First-principles data

## Ir3Si2 (#164)
r2SCAN results
shear modulus G: 113 GPa
tensile modulus: 298 GPa
Poisson ratio (ν): 0.31
mass per unit volume: 14.9 g/cm3
bulk modulus under hydrostatic loading: 259 GPa
universal anisotropy index (5G_V/GR + KV/KR − 6): 0.92
measured: Ir3Si2 (hexagonal, P63/mmc): density = 15.22 g/cm³

## Ti5TaC3 (#12)
r2SCAN results
shear modulus G: 123 GPa
tensile modulus: 308 GPa
Poisson ratio (ν): 0.25
mass per unit volume: 6.34 g/cm3
bulk modulus under hydrostatic loading: 207 GPa
universal anisotropy index (5G_V/GR + KV/KR − 6): 0.25

## SrCuZn (#12)
r2SCAN results
shear modulus G: 15.6 GPa
tensile modulus: 41.7 GPa
Poisson ratio (ν): 0.33
mass per unit volume: 5.30 g/cm3
bulk modulus under hydrostatic loading: 40.5 GPa
universal anisotropy index (5G_V/GR + KV/KR − 6): 1.2

## sodium metaphosphate (#2)
r2SCAN results
shear modulus G: 27.7 GPa
tensile modulus: 69.9 GPa
Poisson ratio (ν): 0.26
mass per unit volume: 2.69 g/cm3
bulk modulus under hydrostatic loading: 45.6 GPa
universal anisotropy index (5G_V/GR + KV/KR − 6): 1.0
measured: NaPO3 (phase not stated): density = 2.476 g/cm³ (soluble form of metaphosphate)

## vanadium monosulfide (#194)
r2SCAN results
shear modulus G: 66.2 GPa
tensile modulus: 162 GPa
Poisson ratio (ν): 0.22
mass per unit volume: 4.40 g/cm3
bulk modulus under hydrostatic loading: 95.8 GPa
universal anisotropy index (5G_V/GR + KV/KR − 6): 0.76
measured: density = 4.89 g/cm³ (hexagonal, theoretical density)

## Ba2CaLaTe4 (#10)
r²SCAN+rVV10 results
shear modulus G: 22.8 GPa
tensile modulus: 57.7 GPa
Poisson ratio (ν): 0.27
mass per unit volume: 5.35 g/cm3
bulk modulus under hydrostatic loading: 41.0 GPa
universal anisotropy index (5G_V/GR + KV/KR − 6): 1.9

## B-type Sc2O3 (C2/m)
r2SCAN results
shear modulus G: 84.8 GPa
tensile modulus: 221 GPa
Poisson ratio (ν): 0.31
mass per unit volume: 4.14 g/cm3
bulk modulus under hydrostatic loading: 188 GPa
universal anisotropy index (5G_V/GR + KV/KR − 6): 0.94
measured: density = 4.163 g/cm³ (monoclinic); Sc2O3 (Ia-3): Young's modulus = 221 GPa, Poisson's ratio = 0.288 (polycrystal, 99.8% dense, ultrasonic pulse-echo), bulk modulus = 188 GPa (isothermal); Sc2O3 (cubic, Ia-3): shear modulus = 90 GPa (293 K)

## ZnAl2Te2Se2 (P1)
r²SCAN+rVV10 results
shear modulus G: 24.6 GPa
tensile modulus: 61.7 GPa
Poisson ratio (ν): 0.25
mass per unit volume: 4.67 g/cm3
bulk modulus under hydrostatic loading: 41.1 GPa
universal anisotropy index (5G_V/GR + KV/KR − 6): 1.1

## Fe4CoAl5 (#123)
r2SCAN results
shear modulus G: 97.7 GPa
tensile modulus: 239 GPa
Poisson ratio (ν): 0.22
mass per unit volume: 5.63 g/cm3
bulk modulus under hydrostatic loading: 143 GPa
universal anisotropy index (5G_V/GR + KV/KR − 6): 0.33

## Ti2Co5GaB2 (#127)
r2SCAN results
shear modulus G: 128 GPa
tensile modulus: 323 GPa
Poisson ratio (ν): 0.26
mass per unit volume: 7.66 g/cm3
bulk modulus under hydrostatic loading: 228 GPa
universal anisotropy index (5G_V/GR + KV/KR − 6): 0.33

## Y3AgSiS7 (#173)
r2SCAN results
shear modulus G: 35.3 GPa
tensile modulus: 91.2 GPa
Poisson ratio (ν): 0.29
mass per unit volume: 4.20 g/cm3
bulk modulus under hydrostatic loading: 72.5 GPa
universal anisotropy index (5G_V/GR + KV/KR − 6): 0.11

## CoNiSn4 (P4/mmm)
r2SCAN results
shear modulus G: 47.2 GPa
tensile modulus: 122 GPa
Poisson ratio (ν): 0.30
mass per unit volume: 8.37 g/cm3
bulk modulus under hydrostatic loading: 101 GPa
universal anisotropy index (5G_V/GR + KV/KR − 6): 0.12

## Nb6W (#148)
r2SCAN results
shear modulus G: 28.6 GPa
tensile modulus: 81.7 GPa
Poisson ratio (ν): 0.43
mass per unit volume: 9.97 g/cm3
bulk modulus under hydrostatic loading: 190 GPa
universal anisotropy index (5G_V/GR + KV/KR − 6): 2.7

## ordered Sn0.5Ge0.5O2 (#65)
r2SCAN results
shear modulus G: 118 GPa
tensile modulus: 302 GPa
Poisson ratio (ν): 0.28
mass per unit volume: 6.62 g/cm3
bulk modulus under hydrostatic loading: 226 GPa
universal anisotropy index (5G_V/GR + KV/KR − 6): 1.5

## Na6ZnSn2 (#12)
r2SCAN results
shear modulus G: 10.7 GPa
tensile modulus: 26.8 GPa
Poisson ratio (ν): 0.25
mass per unit volume: 2.90 g/cm3
bulk modulus under hydrostatic loading: 17.4 GPa
universal anisotropy index (5G_V/GR + KV/KR − 6): 2.1

## Ba2SrCa3Te6 (#12)
r²SCAN+rVV10 results
shear modulus G: 22.7 GPa
tensile modulus: 56.5 GPa
Poisson ratio (ν): 0.25
mass per unit volume: 4.75 g/cm3
bulk modulus under hydrostatic loading: 37.3 GPa
universal anisotropy index (5G_V/GR + KV/KR − 6): 0.91